We ran PBEsol on ordered Sn0.5Si0.5O2 in Cmmm and found that its volume is 10.0 Å3/atom.
When Sr2CdH6 in P-3m1 is calculated with LDA (remark: doubtful: it includes the strain energy of another functional's geometry), the heat of formation is -0.45 eV atom⁻¹.
When hcp Al in P63/mmc is calculated with MEAM (force field), the volume is 16.7 Å3/atom. Measurements on Al (Fm-3m) find a volume of 16.41 Å³/atom (diffraction).
When TaPd6Zn in P4/mmm is calculated with PET-OMat-S (machine-learned potential), the single-crystal elastic constant C44 is 94.75 GPa, the ν_H is 0.315, the polycrystalline P-wave velocity is 4.712 km s⁻¹, the S-wave velocity of the polycrystalline material is 2.448 km s⁻¹ and the Debye temperature Θ_D from the average sound velocity is 328.7 K.
We ran vdW-DF-cx on Sr2IrRhZn4 in Amm2 (remark: doubtful: it includes the strain energy of another functional's geometry) and found that its heat of formation is -0.31 eV atom⁻¹.
We ran PBEsol on Ruddlesden-Popper Sr2MoO4 (uniaxial strain ε = +1% along [001]) and found that its N(E) within ~0.2 eV of E_F is 0.336 states/eV per atom, its strain energy E_s is 0.754 meV per atom and its σ_uniaxial (tensile > 0) is 2.028 GPa.
We ran LDA on Y5Ga4 in C2/m (lattice parameters set to La5Ga4 values) and found that its N(E) within ~0.2 eV of E_F is 0.901 states/eV per atom.
When Zr4PtCu in I422 (under biaxial strain of -2% in the (100) plane) is calculated with PBEsol, the N(E) within ~0.2 eV of E_F is 1.065 states/eV per atom, the strain energy E_s is 8.350 meV per atom and the avg. in-plane stress (+ = tension) is -3.520 GPa.
We ran PET-OMat-S (machine-learned potential) on Yb4SiSe3 in Fmmm and found that its volume is 22.8 Å3/atom.
When BaAgCuSe2 in Cmme is calculated with r2SCAN, the heat of formation is -1.00 eV atom⁻¹.
When YZrSbO6 in P-31c is calculated with HSE06, the calculated band gap is 5.48 eV.
We ran MACE-MPA-0 (machine-learned potential) on Ti2FeN in R-3m (remark: doubtful: it relaxed to a cell whose proportions differ from the given one's by over 8%) and found that its volume is 11.6 Å3/atom.
We ran r2SCAN on Cu3AgIn5 in I-4m2 (+1.5% shear strain between [001] and [100]) and found that its N(E) within ~0.2 eV of E_F is 0.307 states/eV per atom, its strain energy E_s is 0.377 meV per atom and its tangential stress is 0.391 GPa.
We ran PBEsol on Y5HfN6 in C2/m (at 5 GPa) and found that its volume is 13.3 Å3/atom.
We ran PBEsol+DMFT on CoNiRu in P3m1 and found that its largest local d moment surviving at long times in the paramagnet is 0.598 μB, its largest instantaneous d-shell magnetic moment is 1.593 μB and its m*/m_band is 1.763.
We ran GFN1-xTB (tight binding) on zirconium triselenide in P2_1/m (under biaxial strain of +1% in the (001) plane) and found that its strain energy E_s is 1.591 meV per atom and its avg. in-plane stress (+ = tension) is 1.162 GPa.
When RbUO3 in Pm-3m is calculated with SevenNet-l3i5 (machine-learned potential), the volume is 16.6 Å3/atom. When it is measured, the volume is 16.15 Å³/atom (diffraction).
We ran MACE-MPA-0 (machine-learned potential) on HfPdRuGa in F-43m and found that its Hill-averaged shear modulus G_H is 30.87 GPa, its VRH Young's modulus is 87.55 GPa, its single-crystal elastic constant C11 is 188.7 GPa, its single-crystal elastic constant C12 is 172.6 GPa, its single-crystal elastic constant C44 is 69.11 GPa and its ν_H is 0.418.
We ran LDA on MgHg5Se6 in R3 (remark: doubtful: it includes the strain energy of another functional's geometry) and found that its heat of formation is -0.38 eV atom⁻¹.
When Mg4NiPtS8 in C2/m (uniaxial strain ε = -0.8% along [100]) is calculated with PBEsol, the volume is 19.0 Å3/atom.
When Co2AlSi in Fm-3m (ferromagnetic configuration) is calculated with r2SCAN, the bulk modulus is 221 GPa.
We ran PBEsol on zircon lutetium orthovanadate (under biaxial strain of -1.5% in the (001) plane) (remark: doubtful) and found that its hole effective mass (harmonic mean over directions) is 6.566 m_e.
We ran HSE06 on CaLaGaSi in Amm2 and found that its bulk modulus is 56 GPa.
We ran HSE06 on NdCu2BiO2Se2 in P4mm and found that its conduction-band effective mass is 0.22 m_e.
When Ba2LaRuO6 in R-3 is calculated with vdW-DF-cx, the maximum local spin moment is 1.877 μB. Experimentally, Ba2LaRuO6 (P-1) has an ordered moment of 1.96 μB (powder, for Ru, neutron diffraction).
We ran r2SCAN+D3(BJ) on C8H6Cl2N2 in Pca21 and found that its volume is 11.0 Å3/atom. In the lab, it shows a volume of 11.31 Å³/atom (293 K, diffraction).
We ran optPBE-vdW on C2H6Cd in P2_1/c (at 6 GPa) and found that its volume is 8.2 Å3/atom. In the lab, C2H6Cd (P21/c) at ambient pressure shows a volume of 11.16 Å³/atom (150 K, diffraction).
We ran r2SCAN on Ag2CdSiS2Se2 in C2 (under biaxial strain of +1.6% in the (001) plane) and found that its hole effective mass (harmonic mean over directions) is 1.048 m_e, its median photon energy hν for optical transitions is 5.439 eV, its strain energy E_s is 2.154 meV per atom and its avg. in-plane stress (+ = tension) is 0.947 GPa.
We ran SOGGA on ordered Hf0.5Zr0.5C in P3m1 and found that its heat of formation is -0.87 eV atom⁻¹.
When Cu2ZnSnSe2Te2 in C2 (+2.25% uniaxial strain along [001], other dimensions held) is calculated with r2SCAN (remark: doubtful: the gap is so narrow that the bands may be crossed or inverted), the calculated band gap is 0.05 eV.
We ran PBEsol on LaCoSi in P4/nmm and found that its volume is 19.1 Å3/atom.
We ran HSE06 on CsAsCl6 in F-43m and found that its calculated lowest direct bandgap is 2.554 eV, its Hill-averaged shear modulus G_H is 1.54 GPa, its VRH Young's modulus is 4.15 GPa, its single-crystal elastic constant C11 is 5.63 GPa, its single-crystal elastic constant C12 is 3.90 GPa and its single-crystal elastic constant C44 is 2.27 GPa.